DFT results

formula	space group	case	functional	cell volume per atom [Å^3/atom]	experimental value
SnClF3	Cmcm	at 4 GPa	r2SCAN+D3(BJ)	16.0	-
Cu2HgSiSe2Te2	Aem2	-	r²SCAN	25.5	-
Ba4Mg4AlGa3	I4mm	-1.5% uniaxial strain along [110]	GGA-PBEsol	29.6	-
TaV2Nb2Si10	I4/mmm	at 5 GPa	r²SCAN	13.4	-
Hf2ReS3Se3	Cm	-	HSE06+D3(BJ)	20.4	-
Ni6HfGe4	P-6m2	-	GGA-PBEsol	12.8	-
indium(I) selenide (In2Se)	C2/m	-1.2% biaxial strain in the (100) plane	PET-OMAD-S (machine-learned potential)	26.5	-
C6H7FO3	P1	at 1 GPa	HSE06+D3	7.8	C6H7FO3 (P1) at ambient pressure: volume 8.39 Å³/atom (150 K, diffraction)
Mn3N	P6_322	-1.6% biaxial strain in the (10-10) plane	GGA-PBEsol	9.3	-
UPtGa	P-62m	-	GGA-PBEsol	18.7	-
AgCu7	P-6m2	-	GFN1-xTB (tight binding)	16.0	-
Pt4Ag2Se3S3	P3m1	-	HSE03	20.1	-
BeHgZn2Se4	R3m	+1% uniaxial strain along [0001]	PET-OMat-S+D3(BJ) (machine-learned potential)	22.7	-
Cd7STe6	R3m	+0.5% biaxial strain in the (0001) plane	Stillinger-Weber (force field)	32.8	-
Hf3Ta4TiSi4	Amm2	+2% biaxial strain in the (001) plane	r²SCAN	17.3	-
Bi2AsSe2	C2/m	at 4 GPa	PET-OMAD-S+D3(BJ) (machine-learned potential)	23.4	-